{"formula": "Cd4HgO5", "sg": "I4/m", "xc": "HSE", "volume [Å³ per atom]": 13.3}
{"formula": "ScTa2Ga4", "sg": "I4/mmm", "xc": "MS2", "volume [Å³ per atom]": 17.0}
{"formula": "Sn3PtS6Se2", "sg": "P3m1", "case": "+2.4% strain applied along the [11-20] axis", "xc": "rVV10", "volume [Å³ per atom]": 23.7}
{"formula": "CdMgTe2", "sg": "P4/mmm", "xc": "TM", "volume [Å³ per atom]": 26.5}
{"formula": "L10 AuCu", "sg": "P4/mmm", "case": "+1% uniaxial strain along [110]", "measured": "unstrained AuCu (P4/mmm): volume 14.39 Å³/atom (diffraction)", "xc": "r²SCAN", "volume [Å³ per atom]": 14.5}
{"formula": "SnHfNb2S8", "sg": "P2/m", "xc": "vdW-DF-C09", "volume [Å³ per atom]": 20.3}
{"formula": "Zr3GaN", "sg": "Cmcm", "xc": "r²SCAN", "volume [Å³ per atom]": 17.2}
{"formula": "Ag4Ge2S2Te3Se", "sg": "P1", "xc": "LDA", "volume [Å³ per atom]": 25.5}
{"formula": "NaInS2", "sg": "P3m1", "measured": "NaInS2 (R-3m): volume 20.76 Å³/atom (diffraction)", "xc": "HSE", "volume [Å³ per atom]": 23.2}
{"formula": "AgAuCaGeTe4", "sg": "I-4", "xc": "LDA", "volume [Å³ per atom]": 31.7}
{"formula": "lithium iodate (LiIO3)", "sg": "P6_3", "measured": "volume 13.44 Å³/atom (diffraction)", "xc": "GGA-PBEsol", "volume [Å³ per atom]": 12.8}
{"formula": "In2GaP2Sb", "sg": "P3m1", "xc": "GGA-PBEsol", "volume [Å³ per atom]": 26.5}
{"formula": "Cd3Pd", "sg": "I4/mmm", "xc": "BLYP", "volume [Å³ per atom]": 20.6}
{"formula": "PtGaGe", "sg": "F-43m", "xc": "vdW-DF3-opt2", "volume [Å³ per atom]": 18.0}
{"formula": "SrCaO2", "sg": "R-3m", "xc": "r²SCAN", "volume [Å³ per atom]": 15.5}
{"formula": "rutile hafnium oxide", "sg": "P4_2/mnm", "case": "(001)-plane biaxial strain: -1%", "measured": "unstrained HfO2 (P21/c): volume 11.53 Å³/atom (diffraction)", "xc": "r²SCAN", "volume [Å³ per atom]": 12.2}
{"formula": "HgHCl", "sg": "P1", "xc": "r²SCAN+D3(BJ)", "volume [Å³ per atom]": 22.9}
{"formula": "HfCo2Ga", "sg": "Fm-3m", "case": "-3% strain applied along the [111] axis", "xc": "AM05", "volume [Å³ per atom]": 12.9}
{"formula": "Sc2ZrAgCu2Al3", "sg": "Amm2", "xc": "r²SCAN+SOC", "volume [Å³ per atom]": 17.3}
{"formula": "lithium thiogallate (LiGaS2)", "sg": "I-42d", "measured": "LiGaS2 (Pna21): volume 19.90 Å³/atom (diffraction)", "xc": "r²SCAN", "remark": "doubtful: two programs disagree under PBEsol", "volume [Å³ per atom]": 20.0}
{"formula": "Sc3As2S", "sg": "Immm", "xc": "HSE", "volume [Å³ per atom]": 19.4}
{"formula": "AlLa2", "sg": "P4/mmm", "xc": "MACE-MPA-0 (machine-learned potential)", "volume [Å³ per atom]": 30.5}
{"formula": "Ni9InSb2", "sg": "P-3m1", "xc": "BEEF-vdW", "volume [Å³ per atom]": 13.2}
{"formula": "cobalt phosphosulfide (CoPS)", "sg": "Pmn2_1", "xc": "B1WC", "volume [Å³ per atom]": 12.9}